Computed values

NaBaOI (P4/nmm) was studied in rev-vdW-DF2, where its volume equals 29.5 Å^3/atom. Within r²SCAN+rVV10, Ag₂MnHfSe₄ (Pm) is found to have a volume of 22.6 Å^3/atom. Within r²SCAN+D4, alpha-molybdenum(VI) oxide (Pnma) is found to have a volume of 12.6 Å^3/atom. When it is measured, the volume is 12.69 Å³/atom (diffraction). Within DFT (PBEsol), Nb₂In₇C (R-3m) is found to have a volume of 21.5 Å^3/atom. Ca₂MgMoO₆ (P2₁/c) was studied in r²SCAN+U, where its volume equals 11.5 Å^3/atom. Rh₂CdSn (Fm-3m) was studied in DFT (PBEsol), where its volume equals 16.1 Å^3/atom. Within r²SCAN+rVV10, KBa₂SbS₄ (Cm) is found to have a volume of 31.1 Å^3/atom. Within hybrid DFT (HSE06), TlBa₂NbO₆ (Fm-3m) is found to have a volume of 14.8 Å^3/atom. elpasolite cesium sodium bismuth chloride was studied in DFT (r2SCAN), where its volume equals 32.2 Å^3/atom. When it is measured, the volume is 31.87 Å³/atom (298 K, diffraction). K₂Pb₂O₃ (I2₁3) was studied in r²SCAN+rVV10, where its volume equals 20.8 Å^3/atom. Measurements on K2Pb2O3 (I213) find a volume of 21.31 Å³/atom (diffraction). Within DFT (r2SCAN), WTcSb (F-43m) is found to have a volume of 19.1 Å^3/atom. Within r²SCAN+rVV10, Na₂Li₃Hg₂Bi₅ (I4mm) is found to have a volume of 25.3 Å^3/atom. Y₂MgAl₃ (R-3m) was studied in DFT (r2SCAN), where its volume equals 21.4 Å^3/atom. NaOH (sodium hydroxide) (P4/nmm) was studied in r²SCAN+rVV10, where its volume equals 10.1 Å^3/atom. In the lab, NaOH (P21/m) shows a volume of 10.98 Å³/atom (diffraction). CaTl₂In (P4/mmm) was studied in DFT (r2SCAN), where its volume equals 27.3 Å^3/atom. Ca₂Al₂O₅ (dicalcium aluminate) (Ima2) was studied in DFT (r2SCAN), where its volume equals 11.3 Å^3/atom. PdTl (P6/mmm) was studied in DFT (r2SCAN), where its volume equals 21.6 Å^3/atom. MoO2 (I41/amd) was studied in DFT (r2SCAN), where its volume equals 10.7 Å^3/atom. In the lab, MoO2 (P21/c) shows a volume of 10.96 Å³/atom (diffraction). MgPd6BBi (F-43m) was studied in DFT (r2SCAN), where its volume equals 15.5 Å^3/atom. Within r²SCAN+rVV10, 1T-Nb₂CS₂ is found to have a volume of 16.1 Å^3/atom. Measurements on it find a volume of 15.82 Å³/atom (diffraction). Within DFT (r2SCAN), Re₂Pt (P6₃/mmc) is found to have a volume of 14.8 Å^3/atom. Within DFT (r2SCAN), KTlO (Cm) is found to have a volume of 24.0 Å^3/atom. Experiment gives KTlO (C2/m) a volume of 23.41 Å³/atom (diffraction). Within DFT (PBE), Ca₂PdIn (Fm-3m) is found to have a volume of 25.4 Å^3/atom. TiTa2 (I4/mmm) was studied in BEEF-vdW, where its volume equals 17.9 Å^3/atom.